DFT results

fluorite ThO$_{2}$ was studied in rVV10, where its elastic stiffness coefficient c$_{33}$ equals 343 GPa, its elastic stiffness coefficient c$_{44}$ equals 70.2 GPa and its elastic stiffness coefficient c$_{66}$ equals 70.2 GPa. Experiment gives ThO2 (Fm-3m) a C44 of 79.48 GPa (fluorite, single crystal, 300 K, time-domain Brillouin scattering).

Within BEEF-vdW, fluorite CdF$_{2}$ (Fm-3m) is found to have an elastic stiffness coefficient c$_{33}$ of 155 GPa, an elastic stiffness coefficient c$_{44}$ of 15.2 GPa and an elastic stiffness coefficient c$_{66}$ of 15.2 GPa. Experiment gives it a C44 of 22 GPa (fluorite, single crystal, 295 K).

Within r2SCAN+D3, orthorhombic CsPbBr$_{3}$ is found to have a bulk modulus B of 19 GPa. As measured, CsPbBr3 (Pnma) has a bulk modulus of 17.5 GPa (orthorhombic perovskite, 300 K, high-pressure synchrotron powder XRD).

Within r2SCAN with spin-orbit coupling, monoclinic WO$_{3}$ (P2$_{1}$/c) (geometry optimized with r2SCAN) is found to have a calculated direct gap E$_{g}$^dir of 1.96 eV. When WO3 (P21/c) is measured, the smallest direct gap is 3.5 eV (direct optical gap, photoelectrochemical).